Simulation summary

According to HSE06 hybrid DFT, Ti2VO6 (P42/mnm) has an average volume per atom of 10.1 Å³ per atom.

At the r2SCAN+rVV10 level, B2SeS2 (P-4m2) shows an average volume per atom of 17.4 Å³ per atom.

According to r2SCAN meta-GGA, orthorhombic VSr3Sb3 (Pnma) has an average volume per atom of 33.9 Å³ per atom.

According to r2SCAN meta-GGA, tetragonal Al5AuSi4 (I4/mmm) has an average volume per atom of 15.7 Å³ per atom.

According to r2SCAN meta-GGA, rhombohedral NbRuLi2O6 (R-3) has an average volume per atom of 10.8 Å³ per atom.

At the r2SCAN meta-GGA level, rhombohedral VSrO3 (R-3m) shows an average volume per atom of 11.7 Å³ per atom. In experiments on VSrO3 (Pm-3m), the volume is 11.35 Å³/atom (diffraction).

At the r2SCAN meta-GGA level, cubic CoScLiSb (F-43m) shows an average volume per atom of 15.0 Å³ per atom.

At the r2SCAN meta-GGA level, tetragonal AlBeRh2 (P4/mmm) shows an average volume per atom of 11.9 Å³ per atom.

According to r2SCAN+rVV10, trigonal Si2CO2 (P3) has an average volume per atom of 13.7 Å³ per atom.

At the r2SCAN+rVV10 level, tetragonal Bi2O5S (I41/a) shows an average volume per atom of 17.2 Å³ per atom.

At the r2SCAN+rVV10 level, monoclinic PtBi2O6 (P21/c) shows an average volume per atom of 13.3 Å³ per atom.

At the r2SCAN+rVV10 level, orthorhombic W2TiCoS6 (Cmcm) shows an average volume per atom of 16.3 Å³ per atom.

At the r2SCAN+U level, monoclinic V2RuTi3NaO14 (Cm) shows an average volume per atom of 11.6 Å³ per atom.

According to r2SCAN+rVV10, trigonal Ag3SbO3 (P-31m) has an average volume per atom of 14.5 Å³ per atom.

According to r2SCAN meta-GGA, Ga6B (P63/mcm) has an average volume per atom of 17.6 Å³ per atom.

At the r2SCAN+rVV10 level, AuGaTiS4 (P63mc) shows an average volume per atom of 20.1 Å³ per atom.

According to r2SCAN+rVV10, AgGa6As9 (F-43m) has an average volume per atom of 23.2 Å³ per atom.

According to r2SCAN+rVV10, Zn2GaSbN4 (I-4) has an average volume per atom of 12.3 Å³ per atom.

According to r2SCAN+rVV10, monoclinic GeSe2 (C2/m) has an average volume per atom of 27.1 Å³ per atom.

At the r2SCAN meta-GGA level, hexagonal ordered Sc2.5In0.5N2 (P63/mmc) (nonmagnetic calculation) shows an average volume per atom of 13.6 Å³ per atom.

According to r2SCAN+rVV10, Al2Te2S (Cc) has an average volume per atom of 28.9 Å³ per atom.

According to r2SCAN+rVV10, CuTiSe2 (P3m1) has an average volume per atom of 19.4 Å³ per atom.

According to r2SCAN meta-GGA, monoclinic ordered K0.5Li0.5O (P21/m) has an average volume per atom of 13.4 Å³ per atom.

According to r2SCAN meta-GGA, YSc5Fe10Be2 (Imm2) has an average volume per atom of 14.6 Å³ per atom.

According to HSE06 hybrid DFT, double perovskite OsNd2LiO6 has an average volume per atom of 12.1 Å³ per atom.

At the DFT (PBEsol) level, tetragonal Co8Ge (I4/mmm) shows an average volume per atom of 10.6 Å³ per atom.

At the r2SCAN+rVV10 level, orthorhombic Ru2YO5 (Pnma) (nonmagnetic calculation) shows an average volume per atom of 10.8 Å³ per atom.

At the r2SCAN meta-GGA level, monoclinic Au6AgBa2 (C2) shows an average volume per atom of 24.6 Å³ per atom.

According to r2SCAN meta-GGA, monoclinic MoSc2O6 (P21/c) has an average volume per atom of 11.2 Å³ per atom.

According to r2SCAN+rVV10, monoclinic RuSc2FeTe6 (Pm) has an average volume per atom of 25.2 Å³ per atom.

According to r2SCAN meta-GGA, NaAuHfO3 (C2/m) has an average volume per atom of 14.5 Å³ per atom.

According to r2SCAN+rVV10, AgZnBSe3 (P21) has an average volume per atom of 20.2 Å³ per atom.